At the PBEsol level, ordered Mg0.5Cd0.5O [R3m, rhombohedral] shows a volume of 14.0 Å³ per atom.
According to r²SCAN, GaLa5 [Cmmm, orthorhombic] has a volume of 32.3 Å³ per atom.
At the PET-OMat-S (machine-learned potential) level, LiAu4 [I4/mmm, tetragonal] shows a volume of 16.9 Å³ per atom.
In experiments on PdTe (P63/mmc), the volume is 21.17 Å³/atom (diffraction). At the rMS-RPBEl level, kotulskite (PdTe) [P63/mmc] shows a volume of 21.3 Å³ per atom.